Computed values

cubic Ba2ZrTiO6 (No. 225) / PBE / calculated energy gap: 2.33 eV; vs expt.: Ba2ZrTiO6 (alloy, Pm-3m): band gap = 3.3 eV (diffuse reflectance)
(11-20) hexagonal KCaCO3F surface (No. 187), t_film = 5.2 Å / LDA / calculated energy gap: 3.90 eV
Sc2InAlN4 (P3m1) / HSEsol / calculated energy gap: 2.65 eV
tetragonal CdTeMoO6 (No. 113), two-dimensional (2D) nanosheet, 2-layer / PBE / calculated energy gap: 3.11 eV; vs expt.: bulk CdTeMoO6 (tetragonal, P-421m): band gap = 3.59 eV
(010) orthorhombic Ba2Sn surface (No. 62), t_film = 8.5 Å / LDA / calculated energy gap: 0.00 eV
purple plague (AuAl2) (Fm-3m), (110) surface, 10.7 Å film / LDA / calculated energy gap: 0.00 eV; vs expt.: bulk AuAl2 (Fm-3m): band gap = 0 eV (a metal, no gap)
HfO2 (P42/nmc), (100) surface, 8.9 Å film / HSE06@PBE / calculated energy gap: 4.86 eV; vs expt.: bulk HfO2 (phase not stated): band gap = 5.6 eV
monoclinic Bi4Sb4SeS5Te6 (No. 6) / HSE06@PBE / calculated energy gap: 0.48 eV
CdBiO2Cl (P21/m), sheet, 1 layer / PBE0@PBE / calculated energy gap: 5.02 eV
hexagonal TiGeO4 (No. 186) / GW (G₀W₀@PBEsol) / calculated energy gap: 7.12 eV
rhombohedral Al2InGaO6 (No. 146) / LDA / calculated energy gap: 3.30 eV
(110) zinc-blende GaAs surface (No. 216), t_film = 4.1 Å / PBEsol+D3(BJ)+SOC / calculated energy gap: 1.50 eV; vs expt.: bulk GaAs (zincblende, F-43m): band gap = 1.42 eV (297 K, earlier measurement quoted from literature)
(010) monoclinic In4AlSb5 surface (No. 8), t_film = 6.9 Å / vdW-DF-C09 / calculated energy gap: 0.27 eV
zircon-type ScPO4 (No. 141) / HSEsol / calculated energy gap: 6.57 eV; vs expt.: optical gap = 7.5 eV (powder, exciton peak in VUV luminescence excitation spectrum)
orthorhombic HfTiSiGe (No. 47) / SCAN / calculated energy gap: 0.00 eV
Cs2PdI6 (I4/mmm) / HSE06@PBE / calculated energy gap: 1.26 eV